Simulation summary

Within DFT-PBEsol, Sc2AlGaN4 (C2/m, monoclinic) is found to have a bulk modulus of 226 GPa. MgHgZn2Te4 (P-4m2) was studied in PBEsol+D3, where its volume equals 29.6 Å³/atom. H3SBr (R3m) (+1.5% uniaxial strain along [1-100]) was studied in HSE06+D3, where its volume equals 15.8 Å³/atom. LaZr3 (Cmmm) was studied in DFT-HSE06, where its energy of formation equals 0.27 eV/atom. Within PBEsol+D3(BJ), BaCdH2O2F2 (Pm, monoclinic) (remark: doubtful: it includes the strain energy of another functional's geometry) is found to have an energy of formation of -2.03 eV/atom. Within PET-OMAD-S+D3(BJ) (machine-learned potential), HfPt3S3Se5 (Pm, monoclinic) (remark: doubtful: it relaxed to a cell whose proportions differ from the given one's by over 8%) is found to have a bulk modulus of 61 GPa. CoPdPt2Ni4Ge2Si2 (I4mm) was studied in DFT-r2SCAN, where its density of states within about 0.4 eV of the Fermi level equals 0.385 states/eV per atom, its highest zone-centre vibration of the computed cell equals 416.5 cm⁻¹ and its energy of mixing from PdPtNi2GeSi and CoPtNi2GeSi in the P4mm structure equals -2.661 meV/atom. Within DFT (LDA), BaPdTe (F-43m, cubic) is found to have a calculated band gap of 0.33 eV. HfZrIn (P4/nmm, tetragonal) (-2.4% biaxial strain in the (110) plane) was studied in BEEF-vdW, where its density of states within about 0.2 eV of the Fermi level equals 0.866 states/eV per atom, its energy relative to the unstrained cell equals 19.87 meV/atom and its mean in-plane stress, positive in tension equals -5.915 GPa. V5Au (Cmmm) was studied in HISS, where its volume equals 13.5 Å³/atom. Within DFT-PBEsol, Sr2SeTe (R-3m, rhombohedral) is found to have a density of 4.835 g/cm³, a mean distance to the nearest neighbour of 3.169 Å, a lattice constant a of 4.519 Å, a lattice constant c of 22.24 Å and a mean distance from the Sr site to its 6 nearest neighbours of 3.202 Å. Within r²SCAN+D3(BJ), HfSe3 (P21/m, monoclinic) (-1% biaxial strain in the (001) plane) is found to have a lattice constant a of 5.344 Å, a lattice constant b of 3.687 Å, a lattice constant c of 9.502 Å, a density of 7.431 g/cm³, a mean distance to the nearest neighbour of 2.529 Å and a shortest distance from Hf to its first shell of neighbours of 2.703 Å. In the lab, HfSe3 (P21/m) shows a = 5.379 Å (295 K, powder X-ray diffraction, on the paper's own axes).